DFT results

Cd1 H2 O4 Si1 (Pm) / MACE-MPA-0 (machine-learned potential) / volume: 8.6 Å³/atom
Mg4 Mn1 O5 (R3̄m), -0.8% uniaxial strain parallel to [0001] / PBE+U / net magnetic moment: 0.50 μB/atom
Ga1 Nb1 O6 Pb2 (P4/mmm) / DFT-PBEsol (remark: doubtful) / mean electron effective mass: 0.40 m_e
I1 O2 Sb1 Th2 (P4mm) / DFT-r2SCAN (remark: doubtful: it relaxed to a cell whose proportions differ from the given one's by over 8%) / elastic constant C33: 13.43 GPa / elastic constant C44: 20.33 GPa / Poisson's ratio (Hill average): 0.131 / longitudinal speed of sound in a polycrystal: 2.784 km/s / transverse speed of sound in a polycrystal: 1.815 km/s / elastic Debye temperature: 202.9 K
Ba2HfTiSe6 (P-3m1) / DFT-PBEsol / density of states within about 0.2 eV of the Fermi level: 0.290 states/eV per atom
Al3 O6 Y1 (R3), -2.4% uniaxial strain parallel to [0001] / DFT (LDA) / volume: 9.2 Å³/atom
W2MoV3Si3 (I4mm) / PET-MAD-S 1.6 (machine-learned potential) / bulk modulus: 200 GPa
Ba2 Ir1 O6 Sr1 (Fm3̄m) / DFT-PBEsol (remark: not the ground state) / lattice constant a: 8.548 Å / density: 6.917 g/cm³ / mean distance to the nearest neighbour: 2.190 Å
Al1 As8 In7 (Pmm2), +1.5% (001) biaxial strain / WC / volume: 28.3 Å³/atom
Cl1 Cs1 H1 K1 (P4mm), +1.2% uniaxial strain parallel to [001] / DFT-PBEsol (remark: without LO-TO splitting) / highest zone-center phonon frequency: 546 cm-1
Cd1 S1 Se1 Zn1 (P3m1) / DFT-PBE (remark: without LO-TO splitting) / highest zone-center phonon frequency: 280 cm-1
CrMoN2 (P-3m1) / MACE-MPA-0 (machine-learned potential) / bulk modulus: 411 GPa
BaTiO3 (Amm2), -0.8% biaxial strain in the (001) plane / DFT-PBEsol / volume: 12.5 Å³/atom; vs experiment: unstrained BaTiO3 (Amm2): volume 12.85 Å³/atom (diffraction)
C3 N4 Ti7 (I4mm) / optB88-vdW / theoretical band gap: 0.00 eV
O7 Sb2 Si1 (P6₃/m) / DFT-r2SCAN / mean electron effective mass: 0.44 m_e
HfSSe (C2/m), +3.6% shear strain between [010] and [100] / PBE+D3(BJ) / theoretical band gap: 0.31 eV